Simulation summary

According to PBEsol, HfTi4MoN6 (P4/mmm) has a formation enthalpy of -1.6 eV/atom.
According to LDA, LuPdAs (Pnma) (remark: doubtful: it includes the strain energy of another functional's geometry) has a formation enthalpy of -1.2 eV/atom.
According to r2SCAN+SOC, Ga4N2PAs (R3m) has a formation enthalpy of -0.2 eV/atom.
At the HSE06 level, Ga2Al2PSb3 (R3m) shows a formation enthalpy of -0.3 eV/atom.
According to LDA, MgWO4 (P21/c) has a formation enthalpy of -2.6 eV/atom. In the lab, MgWO4 (P2/c) shows a formation enthalpy of -345.2 kcal/mol (298 K).
According to HSE06, Ag2ZnIn (I-4m2) (remark: doubtful: it includes the strain energy of another functional's geometry) has a formation enthalpy of 0.0 eV/atom.
According to rVV10, WMo2Se2Te4 (P-6m2) has a formation enthalpy of -0.2 eV/atom.
At the HSE06 level, CsCdCl3 (P6_3/mmc) (remark: doubtful: it includes the strain energy of another functional's geometry) shows a formation enthalpy of -1.6 eV/atom. When CsCdCl3 (6-layer polytype, P63/mmc) is measured, the formation enthalpy is -873 kJ/mol (powder, 298.1 K, solution calorimetry).
According to optPBE-vdW, Ag2In (Immm) has a formation enthalpy of 0.0 eV/atom.
At the PBEsol level, Mo4GeSi7 (Pmm2) shows a formation enthalpy of -0.6 eV/atom.
At the r²SCAN level, Cu2SiSe3 (Cmc2_1) shows a formation enthalpy of -0.3 eV/atom.
At the PBEsol level, BaAg2O2 (I4_1/amd) shows a formation enthalpy of -1.2 eV/atom.
According to PET-OMat-S (machine-learned potential), ScYN2 (Pmm2) has a formation enthalpy of -1.8 eV/atom.
At the PET-OMat-S (machine-learned potential) level, YAgTe2 (P212121) shows a formation enthalpy of -0.9 eV/atom.
At the r²SCAN level, BaAl2Zn2 (I4/mmm) shows a formation enthalpy of -0.3 eV/atom.
According to HSE06, MgSnGe2O6 (R3) (remark: doubtful: it includes the strain energy of another functional's geometry) has a formation enthalpy of -1.7 eV/atom.
At the HSE06 level, NaLaHf2O6 (R3) shows a formation enthalpy of -3.3 eV/atom.
At the MS0 level, Mg4HgSTe4 (R3m) shows a formation enthalpy of -0.9 eV/atom.
According to r2SCAN+SOC, LaYTl2Te2S2 (P2/m) has a formation enthalpy of -1.4 eV/atom.
At the MACE-MPA-0 (machine-learned potential) level, BeMgCd2Se4 (P-42m) shows a formation enthalpy of -0.8 eV/atom.
At the WC level, RbTaSe2 (P-6m2) shows a formation enthalpy of -0.9 eV/atom.
At the HSE06 level, In3Ga (Pm-3m) (remark: doubtful: it includes the strain energy of another functional's geometry) shows a formation enthalpy of 0.1 eV/atom.
According to MS-PBEl, Cu2CdZrS2Se2 (Fmm2) (remark: doubtful: it includes the strain energy of another functional's geometry) has a formation enthalpy of -0.6 eV/atom.
At the MS0 level, Nb3Mo2Ru (P4/mmm) shows a formation enthalpy of -0.2 eV/atom.
At the MACE-MPA-0 (machine-learned potential) level, Hf5Sc3In (Fmm2) shows a formation enthalpy of 0.0 eV/atom.
According to AM05, ZrRhAl2 (Cmcm) has a formation enthalpy of -0.8 eV/atom.
At the PET-OMat-S (machine-learned potential) level, Li2YScS4 (P2/m) shows a formation enthalpy of -1.8 eV/atom.
According to r²SCAN, TiMoS3Se (P3m1) (remark: doubtful: it includes the strain energy of another functional's geometry) has a formation enthalpy of -1.1 eV/atom.
At the r2SCAN+D3(BJ) level, Hg3Zn3Se4Te2 (Cm) shows a formation enthalpy of -0.4 eV/atom.
At the LDA level, Mg2ZrGeN4 (Pmn2_1) shows a formation enthalpy of -1.2 eV/atom.
According to WC, HfTaNb2C2 (P3m1) (remark: doubtful: it includes the strain energy of another functional's geometry) has a formation enthalpy of -0.6 eV/atom.
At the RPA@r2SCAN level, HfCo2B2 (I4/mmm) shows a formation enthalpy of -0.6 eV/atom.